DFT results

1. TiWN₂ (#123): r²SCAN root-mean-square Fermi speed ⟨v_F²⟩^(1/2) 7.35 10⁵ m/s, plasma frequency along the a axis 8.86 eV, unscreened plasma frequency along b 8.86 eV, c-axis plasma energy ħω_p 8.30 eV
2. LaCrSbO₆ (#9), temperature: 300: Boltzmann equation in PET-OMat, on a structure that the potential relaxed and DFT didn't (remark: without scattering by spins) Tr(κL)/3 at 300 K (BTE, ML interatomic potential) 3.19 W/mK, κph at 300 K along the most thermally conductive direction, from the BTE using a machine learning potential (MLP) 3.34 W/mK, lowest principal lattice thermal conductivity (LTC) at 300 K from a phonon BTE calculation with a machine learning potential (MLP) 2.95 W/mK, ratio of κL along the most conductive direction to that along the least conductive at 300 K (Boltzmann transport, ML interatomic potential) 1.13, Tr(κL)/3 of the isotope-pure crystal at 300 K from the phonon Boltzmann equation with an ML interatomic potential 3.20 W/mK, MLIP lattice thermal conductivity in the a direction at 300 K from the phonon BTE 3.32 W/mK
3. rock-salt ZrN: r²SCAN intraband plasma energy at the r2SCAN level 8.90 eV, r2SCAN resistivity of a square wire of width 8 nm at 300 K 20.8 micro-ohm cm, r2SCAN electron-phonon resistivity at 77 K in the Ziman approximation 1.39 micro-ohm cm, τ_Drude (300 K, r2SCAN) 4.3 fs, temperature coefficient of resistivity (TCR) due to electron-phonon scattering at 300 K, calculated with r2SCAN 0.421 % per K, ratio of the largest to the smallest principal resistivity calculated with r2SCAN 1.00; vs measured: ZrN (Fm-3m): plasma energy 8.07 eV (film, 295 K, Drude-Lorentz fit to published optical spectra)
4. C14 TiCr₂: r²SCAN magnetic moment 0.0 μ_B/atom
5. Bi₂SbTe₃ (#164): HSE06+D3 V/N 32 Å3/atom
6. CaPbTe₂ (#123): r²SCAN largest eigenvalue of κ_lat (r2SCAN, phonon BTE, T = 300 K) 2.40 W/mK
7. Al₂GeO₄(OH)₂ (#15): r²SCAN shear modulus 80 GPa, modulus of elasticity in tension 198 GPa
8. Ag₂CdSnTe₃S (#8): r2SCAN+rVV10 r2SCAN-BTE κl ∥ a at 300 K 0.78 W/mK, κph(300 K) parallel to b from the Peierls–Boltzmann equation at the r²SCAN level 0.70 W/mK, c-axis κ_lat at 300 K from first-principles Boltzmann transport (r²SCAN) 0.64 W/mK, Λ at κ_cum/κL = 0.5 (r2SCAN phonon BTE, 300 K) 22.5 nm, κL (avg., isotopically pure, 300 K, r2SCAN-BTE) 0.68 W/mK, four-phonon contribution to the total scattering rate of heat-carrying phonons at 300 K (dispersion-corrected r2SCAN) 29.9 %
9. ZnGaAsS (#160): derived from AMSET without the carriers' screening of phonons (r2SCAN's bands fitted to HSE06's, with spin-orbit coupling), and from the phonons' Boltzmann equation (r2SCAN) maximum n-type thermoelectric figure of merit at 600 K (κL scaled from 300 K) 0.0373
10. Zn4TeSe3 (R3m): HSEsol magnetic moment 0.0 μ_B/atom
11. La₉ErO₁₅ (#1): HSE (remark: 4f moments left out) magnetic moment 0.0 μ_B/atom
12. Be₂SnSiP₄ (#82): r²SCAN magnetic moment 0.0 μ_B/atom
13. ordered In₀.₂₅Al₀.₇₅P (#215): HSE V/N 22 Å3/atom
14. tetragonal spinel CdMn₂O₄: r²SCAN V/N 12 Å3/atom
15. wurtzite-derived MgGeN₂: DD-RSH-CAM with spin-orbit coupling theoretical Eg^dir − Eg (DD-RSH-CAM) 0.00 eV
16. orthorhombic CrVO₄: PBEsol, on the structure from r2SCAN+U, of the electrons alone, at long wavelengths index of refraction (GGA-PBEsol) 2.641, birefringence Δn calculated with PBEsol 0.193